Computed values

crystal & symmetry & system & method & remark & result & lab value \\
\hline
cubic AuBa$_{2}$Cu & #225 & - & vdW-DF-cx & doubtful & mean carrier speed at the Fermi energy 4.847 10⁵ m/s & - \\
hexagonal CIr & #194 & in the unit cell of IrB & WC & doubtful & mean carrier speed at the Fermi energy 3.335 10⁵ m/s & - \\
tetragonal LaMg$_{2}$Sr & #123 & - & vdW-DF3-opt2 & doubtful & mean carrier speed at the Fermi energy 2.708 10⁵ m/s & - \\
tetragonal Pd$_{2}$SrZr & #123 & biaxially strained by -1.5% in the (001) plane, cell otherwise fixed & PBEsol & doubtful & mean carrier speed at the Fermi energy 4.109 10⁵ m/s & - \\
B19 AuTi & - & - & r2SCAN+rVV10 & - & mean carrier speed at the Fermi energy 3.642 10⁵ m/s; spin polarisation of the electronic states near the Fermi level 15.92 %; largest on-site spin moment 0.967 μ_B & ordered moment = 0.15 μB (orthorhombic Pmma, for Ti, neutron diffraction) \\
Heusler YAu2In & Fm-3m & - & PBEsol+SOC & doubtful & mean carrier speed at the Fermi energy 8.113 10⁵ m/s & - \\
rhombohedral ordered AlP$_{0.5}$Sb$_{0.5}$ & #166 & - & r2SCAN & doubtful & mean carrier speed at the Fermi energy 9.237 10⁵ m/s & - \\
tetragonal PtTe$_{3}$ & #123 & - & LDA & doubtful & mean carrier speed at the Fermi energy 9.104 10⁵ m/s & - \\
orthorhombic MgSc$_{2}$Zr & #47 & - & PBEsol & - & mean carrier speed at the Fermi energy 2.115 10⁵ m/s; G$_{VRH}$ 27.69 GPa; E$_{VRH}$ 71.74 GPa; isotropically averaged Drude plasma energy 3.647 eV; orientation-averaged ρλ product 10.22 10⁻¹⁶ Ω m²; Poisson's ratio (Hill) 0.295 & - \\
tetragonal BiPb$_{2}$Sr & #123 & (110)-plane biaxial strain: +1.6% & r2SCAN & - & mean carrier speed at the Fermi energy 6.433 10⁵ m/s; strain energy 3.872 meV per atom; half-trace of the in-plane stress tensor (compression negative) 1.180 GPa & - \\
cubic TiW$_{3}$ & #225 & - & HSE06 & - & mean carrier speed at the Fermi energy 6.736 10⁵ m/s & - \\
cubic IrPt$_{3}$ & #221 & - & vdW-DF3-opt1 & doubtful & mean carrier speed at the Fermi energy 3.528 10⁵ m/s & - \\